We ran mBJ on O6 Si2 Ti1 (C2) and found that its mh* (harmonic average over directions) is 3.572 mₑ.
We ran LDA on Ag5 In1 Sb1 Sn1 (Pmm2) and found that its ΔHf is 0.07 eV/atom.
We ran PET-MAD-S 1.6 (machine-learned potential) on Ba1 Be1 S4 (P2₁/c) and found that its average volume per atom is 22.0 Å³/atom.
We ran HSEsol on a free-standing 2D crystal of Bi2 Cd1 S4 and found that its calculated bandgap energy is 1.71 eV.
When Al2 N1 P1 (R3m) (+1.12% shear strain between [0001] and [1-100]) is calculated with PBE+D3(BJ), the lowest optical phonon frequency at Γ (imaginary shown as negative) is 148.5 cm-1.
We ran LDA on Al2 As1 P1 (R3m) (-2.4% biaxial strain in the (0001) plane) and found that its E_strained − E_unstrained is 14.23 meV per atom and its direction-averaged in-plane stress σip (positive for tension) is -4.601 GPa.
We ran PBEsol on WC-type NbN (P-6m2) (at 9 GPa) (remark: doubtful) and found that its bare in-plane plasma frequency ωp,ab is 1.905 eV and its Drude ħω_p (c-axis component) is 1.522 eV. Measurements on NbN (Fm-3m) find a plasma energy of 9.15 eV (film, Drude-Lorentz fit to a published dielectric function) and a plasma energy of 10.6 eV (film, ellipsometry).
When Ge4 Ti1 V1 (F222) is calculated with r2SCAN, the average volume per atom is 15.2 Å³/atom.